RbKCdO2 (space group I4mm, no. 107), (001) biaxial strain, ε = +1.5%
functional: r2SCANh
computed E_gap: 2.77 eV

monoclinic vanadium ditelluride
functional: r2SCAN+D3(BJ)
computed E_gap: 0.00 eV

PtCu3Al3 (space group R3m, no. 160)
functional: HSE06 hybrid DFT
computed E_gap: 0.00 eV

Rb4CdAs2 (space group R-3m, no. 166)
functional: r2SCAN meta-GGA
computed E_gap: 0.83 eV

La4PTe2S (space group P2/m)
functional: BEEF-vdW
computed E_gap: 0.00 eV

Be2CdZn2Se5 (space group I-4m2)
functional: r2SCAN meta-GGA
computed E_gap: 2.08 eV

Hf2PdZn (space group Fm-3m, no. 225)
functional: DFT (PBEsol)
computed E_gap: 0.00 eV

Ca2ZrS2Se2 (space group I4/mmm), at 3 GPa
functional: DFT (PBEsol)
computed E_gap: 0.00 eV

chalcopyrite MgSiP2 (space group I-42d), -4.5% uniaxial strain along [110], other dimensions held
functional: MS-B86bl
computed E_gap: 1.58 eV
experimental value: unstrained MgSiP2 (chalcopyrite, I-42d): band gap = 2.34 eV (UV-vis-NIR transmittance)

HfSi5N8 (space group I-4, no. 82), (001) biaxial strain, ε = +3%
functional: HSE06 hybrid DFT
computed E_gap: 4.56 eV

rutile titanium dioxide
functional: evGW0@r2SCAN
computed E_gap: 3.50 eV
experimental value: band gap = 3.02 eV (rutile, direct)

BaLa2O4 (space group Cmcm, no. 63)
functional: TASK
computed E_gap: 3.99 eV

KInS2 (space group Pccn, no. 56), keeping the AgInS2 lattice
functional: RS-DDH
remark: doubtful: a control may not isolate what it is meant to, or may not be quite as described
computed E_gap: 2.87 eV

LiHfPtGa (space group F-43m, no. 216)
functional: TASK
computed E_gap: 1.98 eV

BaPbMnO4 (space group I4mm, no. 107)
functional: HLE16
computed E_gap: 0.00 eV

ZrAgGe (space group P4/nmm, no. 129), keeping the ZrCuGe lattice
functional: r2SCAN meta-GGA
computed E_gap: 0.00 eV

MoNbSe2Te2 (space group P3m1)
functional: HSE06 hybrid DFT
computed E_gap: 0.00 eV

CClSb (space group I4mm, no. 107), under 1.5 GPa pressure
functional: r2SCANh
computed E_gap: 2.42 eV

Hf4AlC2Se (space group P-6m2, no. 187), (0001) biaxial strain, ε = +1.5%
functional: SG4
computed E_gap: 0.00 eV

Nb5CuAl4 (space group P4/mmm, no. 123), (110) biaxial strain, ε = -0.8%
functional: DFT-LDA
computed E_gap: 0.00 eV

ordered Ge1.5Si1.5N4 (space group P-6, no. 174)
functional: HSE06 hybrid DFT
computed E_gap: 4.94 eV

CdSn4Se5 (space group I4/m, no. 87), (001) biaxial strain, ε = +0.75%
functional: HSE06 hybrid DFT
computed E_gap: 0.24 eV

GaAl3SbPAs2 (space group Imm2), Imm2 order with 50% unlike pairs
functional: HSE06 hybrid DFT
computed E_gap: 1.23 eV

BaPdS3 (space group P63/mmc, no. 194)
functional: MN15-L
computed E_gap: 0.57 eV

Mg2In3 (space group R-3m), -4.5% biaxial strain in the (11-20) plane
functional: r2SCAN meta-GGA
computed E_gap: 0.00 eV

Pb2LaNbO6 (space group C2/m, no. 12)
functional: HSE06 hybrid DFT
computed E_gap: 3.10 eV

ScHf4Fe5 (space group P4/mmm, no. 123)
functional: TPSS
computed E_gap: 0.00 eV

HfTi5Ga2O2 (space group Amm2)
functional: SCAN+rVV10
computed E_gap: 0.00 eV

Zr3TaGe2 (space group P-3m1, no. 164)
functional: DFT (PBEsol)
computed E_gap: 0.00 eV

Cs2HgSnS4 (space group C2)
functional: HSE06 hybrid DFT
computed E_gap: 2.87 eV

MgY3Ga2 (space group P4/mmm, no. 123)
functional: DFT (PBEsol)
computed E_gap: 0.00 eV

MgZnSiAl2 (space group I4mm), on the lattice of MgZnGaAl2
functional: HSEsol
computed E_gap: 0.00 eV